Calculated properties

| formula | space group | case | method | result | observed |
|---|---|---|---|---|---|
| NaLiNiP$_2$ | Cmcm, #63 | - | r²SCAN | heat of formation -0.57 eV/atom | - |
| LaB$_3$O$_6$ | P2$_1$, #4 | - | PBE | heat of formation -2.73 eV/atom | - |
| WMnCo$_2$ | Fm$\bar{3}$m, #225 | - | r²SCAN | bulk elastic modulus 228 GPa | - |
| CsRb3O2 | R-3m | - | HSE06 | calculated minimum vertical gap between the valence and conduction bands 1.18 eV | - |
| Sc$_2$Ru | I4/mmm, #139 | - | PBE | heat of formation -0.47 eV/atom | - |
| CoF$_3$ | I4/mcm, #140 | - | HSE06 | calculated E$_g$ 4.08 eV | - |
| Zr$_2$FeNiSi$_2$ | P$\bar{6}$2m, #189 | NSP calculation | r²SCAN | bulk elastic modulus 178 GPa | - |
| cubic Laves phase ThMg$_2$ | - | - | r²SCAN | density 5.95 g/cm^3; ΔE vs. competing phases 4 meV atom⁻¹; cohesive energy E$_c$ 3.12 eV/atom; total DOS at the Fermi energy 0.84 per eV per atom | - |
| CaLuAu2Si2 | P-6m2 | no spin | r²SCAN | density 9.19 g/cm^3; cohesive energy E$_c$ 4.54 eV/atom; total DOS at the Fermi energy 0.46 per eV per atom | - |
| hexagonal CeCo3Si2 | P6/mmm | - | PBE | heat of formation -0.64 eV/atom | - |
| Ba$_2$B$_7$O$_8$N$_3$ | C2, #5 | - | PBEsol, Reuss's bound at 300 K | PBEsol Reuss bulk modulus K$_R$ at 300 K 42 GPa | - |
| LiCr2F6 | P1 | - | r²SCAN | maximum local magnetic moment 3.07 μB; J$_s$ 0.78 T; min(E$_{non}$-FM) − E$_{FM}$ 3 meV per magnetic atom | - |
| CsCuMnS$_2$ | I$\bar{4}$m2, #119 | - | PBE | maximum local magnetic moment 3.72 μB; J$_s$ 0.00 T; min(E$_{non}$-FM) − E$_{FM}$ -239 meV per magnetic atom | - |
| LiNiCuAl | F$\bar{4}$3m, #216 | - | r²SCAN | shear modulus 50 GPa; elastic modulus 131 GPa | - |
| Ba$_2$PdO$_2$ | I4/mmm, #139 | - | HSE06 | heat of formation -2.04 eV/atom | - |
| AgPbI$_3$ | R$\bar{3}$, #148 | - | r2SCAN+rVV10 | bulk elastic modulus 17 GPa | - |
| Rb2AgInCl6 double perovskite | - | - | HSE06 | calculated minimum vertical gap between the valence and conduction bands 2.33 eV | - |
| CaRh$_2$GaSi | I4mm, #107 | - | r2SCAN+rVV10 | cell volume per atom 17.2 Å³/atom | - |
| Na$_2$LiCuTe$_2$ | P$\bar{4}$m2, #115 | - | r²SCAN | density 4.40 g/cm^3; ΔE vs. competing phases 11 meV atom⁻¹; cohesive energy E$_c$ 2.91 eV/atom | - |
| Cr$_2$O$_3$ | Pn$\bar{3}$m, #224 | - | r2SCAN+U | density 4.98 g/cm^3; ΔE vs. competing phases 459 meV atom⁻¹ | Cr2O3 (R-3c): density = 5.21 g/cm³ (specific gravity) |
| CaSn$_2$P$_2$ | R$\bar{3}$m, #166 | - | r²SCAN | cell volume per atom 24.6 Å³/atom | - |
| pyrite-type MgTe$_2$ | Pa$\bar{3}$, #205 | - | PBE | cell volume per atom 29.9 Å³/atom | volume = 28.89 Å³/atom (diffraction) |
| KZnIr$_2$O$_6$ | P$\bar{3}$1m, #162 | - | r²SCAN | density 6.28 g/cm^3; ΔE vs. competing phases 135 meV atom⁻¹; cohesive energy E$_c$ 4.45 eV/atom; total DOS at the Fermi energy 0.44 per eV per atom | - |
| Rb$_2$Cd$_2$O$_3$ | P2$_1$/c, #14 | - | DD-r2SCANH with spin-orbit coupling | calculated E$_g$ 2.79 eV | - |
| Li3BiO4 | Cmmm | - | a learned potential, on a structure that the potential relaxed and DFT didn't | MLIP-relaxed volume (no DFT relaxation) 9.99 Å³/atom; E$_f$ (MLIP energy and geometry, not DFT-relaxed) -1.670 eV/atom; MLP-predicted formation energy with respect to competing phases for a structure relaxed by the MLP only, without DFT 42 meV atom⁻¹ | - |
| NaFeC$_2$ | Amm2, #38 | - | r²SCAN | density 3.28 g/cm^3; cohesive energy E$_c$ 4.80 eV/atom; total DOS at the Fermi energy 0.198 per eV per atom | - |
| Fe$_3$Co$_3$Ga$_2$ | Im$\bar{3}$m, #229 | - | PBE | cell volume per atom 11.9 Å³/atom | - |
| LiFe$_2$P$_2$ | I4/mmm, #139 | - | r²SCAN | heat of formation -0.47 eV/atom | - |
| Hg4V3F13 | R-3m | - | the learned potential PET-OMATPES, at its own relaxed structure and not DFT's | equilibrium volume predicted by a machine-learned interatomic potential 37.93 Å³/atom; MLIP formation energy (MLIP-relaxed structures) -2.364 eV/atom; MLIP energy above competing phases (MLIP-relaxed structures) 123 meV atom⁻¹ | - |
| ZnBr$_2$ | R$\bar{3}$m, #166 | - | r2SCAN+rVV10 | density 4.99 g/cm^3; ΔE vs. competing phases 41 meV atom⁻¹; cohesive energy E$_c$ 2.52 eV/atom | cohesive energy = 162.6 kcal/mol (CdCl2 type); ZnBr2 (I41/acd): density = 4.2 g/cm³ (298 K) |
| Ta$_2$V$_3$CoOs$_2$ | Pm, #6 | - | r²SCAN | density 13.77 g/cm^3; ΔE vs. competing phases 118 meV atom⁻¹; cohesive energy E$_c$ 6.59 eV/atom; total DOS at the Fermi energy 0.67 per eV per atom | - |
| RbNaAu5 | R-3m | - | r²SCAN | cell volume per atom 26.9 Å³/atom | - |